DFT results

| Formula | Space group | System | Theory | Remark | Result | experiment |
|---|---|---|---|---|---|---|
| CoPd | C2/m | - | PET-OMat-S (machine-learned potential) | - | volume 13.3 Å³ per atom | - |
| Hf3TiO8 | Pmm2 | - | PBEsol | - | formation energy -3.37 eV per atom | - |
| monoclinic PdPt3GeSi3 | #6 | 5 GPa | PBEsol | - | volume 14.7 Å³ per atom | - |
| tetragonal ZrSrO3 | - | - | PBE | - | lattice constant a 5.804 Å; lattice constant c 8.383 Å; density 5.335 g/cm³; mean distance to the nearest neighbour 2.206 Å | a = 5.85, c = 8.295 Å (tetragonal, high-temperature form, above 900 C), density 5.3 g/cm³ (tetragonal perovskite, 1173 K, theoretical density) |
| trigonal W2SSeTe2 | #156 | -3% (0001) biaxial strain | r2SCAN+D3(BJ) | - | lattice constant a 3.277 Å; lattice constant c 13.64 Å; density 9.605 g/cm³; mean distance to the nearest neighbour 2.543 Å; shortest distance from Te to its first shell of neighbours 2.693 Å; longest distance from Te to its first shell of neighbours 2.700 Å | - |
| half-Heusler BiCoZr | - | -0.5% [001] uniaxial strain | MACE-MPA-0 (machine-learned potential) | - | lowest optical phonon at the zone centre (negative if imaginary) 182.0 cm⁻¹ | - |
| trigonal La5YO9 (lanthanum yttrium oxide) | #156 | - | SevenNet-l3i5 (machine-learned potential) | - | lowest optical phonon at the zone centre (negative if imaginary) 44.51 cm⁻¹ | - |
| orthorhombic Mg2PtO4 (magnesium platinum oxide) | #74 | -2.25% [001] uniaxial strain | LDA | - | lattice constant a 5.921 Å; lattice constant b 6.144 Å; lattice constant c 8.229 Å; density 6.828 g/cm³; mean distance to the nearest neighbour 1.980 Å; shortest distance from O to its first shell of neighbours 1.928 Å | - |
| rhombohedral HgPSe2 | #166 | 1.5 GPa | r²SCAN | - | computed band gap 0.00 eV | - |
| monoclinic Li2CO3 | - | -1.5% (100) biaxial strain | PBE | - | lattice constant a 8.414 Å; lattice constant b 4.941 Å; lattice constant c 6.224 Å; density 2.067 g/cm³; mean distance to the nearest neighbour 1.495 Å; shortest distance from Li to its first shell of neighbours 1.895 Å | Li2CO3 (C2/c): a = 8.345, b = 4.975, c = 6.16 Å (4 K, neutron powder diffraction, on the paper's own axes); unstrained Li2CO3 (C2/c): density 2.111 g/cm³ (298 K) |
| orthorhombic Na2TaNbO6 (sodium tantalum niobium oxide) | #38 | - | SevenNet-0 (machine-learned potential) | - | formation energy -2.43 eV per atom | - |
| trigonal ScInN2 (scandium indium nitride) | #164 | +2.4% [0001] uniaxial strain, lateral dimensions fixed | PBE | - | computed smallest direct gap 0.920 eV | - |
| Ti2SiGe3 | C2 | - | WC | - | density of states within about 0.4 eV of the Fermi level 0.367 states/eV per atom | - |
| hexagonal NaYPd10 intermetallic | #191 | -1.6% [0001] uniaxial strain | PBEsol | - | volume 17.1 Å³ per atom | - |
| tetragonal AgNaClI | #123 | - | PBE | - | volume 27.7 Å³ per atom | - |
| Ir4GeSi3 | R3 | - | PBE | doubtful | density of states within about 0.2 eV of the Fermi level 0.104 states/eV per atom | - |